DFT results

LaPtNiSi (space group R3m) / PET-OMat-S (machine-learned potential) (remark: without LO-TO splitting) / maximum zone-center phonon frequency (no LO-TO splitting): 325 cm-1
monoclinic Si5GeS12 (space group C2) / GGA-PBEsol (remark: doubtful) / electron effective mass m*: 3.38 m0
rhombohedral Mg-Rh compound MgRh5 (space group R32) / GGA-PBEsol / N(E) within ~0.2 eV of E_F: 1.423 states/eV per atom
tetragonal Y2AgPt5P2 (yttrium silver platinum phosphide) (space group I4mm) / GGA-PBEsol / E_f: -0.89 eV atom⁻¹
tetragonal Ba-Sc-Pt-Zn compound BaScPt2Zn (space group I-4m2) / r²SCAN / N(E) within ~0.2 eV of E_F: 0.588 states/eV per atom / direction-averaged Drude plasma frequency: 3.372 eV / intraband plasma energy for polarisation parallel to the basal plane: 3.151 eV / free-carrier plasma energy in the c direction: 3.775 eV / orientation-averaged ρλ product: 19.89 10⁻¹⁶ Ω m² / bulk resistivity × MFP, basal plane: 22.05 10⁻¹⁶ Ω m²
tetragonal titanium orthosilicate (space group I-4), +3% biaxial strain in the (001) plane, other dimensions held / GGA-PBEsol / strain energy: 25.95 meV atom⁻¹ / average in-plane stress (σ_xx + σ_yy)/2 (tensile > 0): 6.577 GPa
rhombohedral Pt3Si2 (platinum silicide) (space group R-3m) / r2SCAN+rVV10 / E_f: -0.40 eV atom⁻¹
IrCu3 (space group P63/mmc) / MACE-MPA-0 (machine-learned potential) / Voigt–Reuss–Hill shear modulus: 49.71 GPa / Hill-averaged Young's modulus: 135.7 GPa / elastic stiffness constant C11: 245.1 GPa / elastic stiffness constant C12: 154.9 GPa / elastic stiffness constant C13: 105.3 GPa / elastic stiffness constant C33: 286.4 GPa
rhombohedral Sb2Se2Te (space group R-3m) / r2SCAN+D3(BJ) / mean atomic volume: 28.7 Å3/atom [measured: Sb2Se2Te (R3m): volume 28.79 Å³/atom (diffraction)]
YInGe2O7 (space group C2) / evGW0@r2SCAN / calculated E_gap: 5.47 eV
monoclinic N2Se3O2 (space group C2/c) / r2SCAN+D3(BJ) / compression modulus: 16 GPa
orthorhombic Ti2CuB2 (titanium copper boride) (space group Cmmm) / r2SCAN+SOC / N(E) within ~0.2 eV of E_F: 0.383 states/eV per atom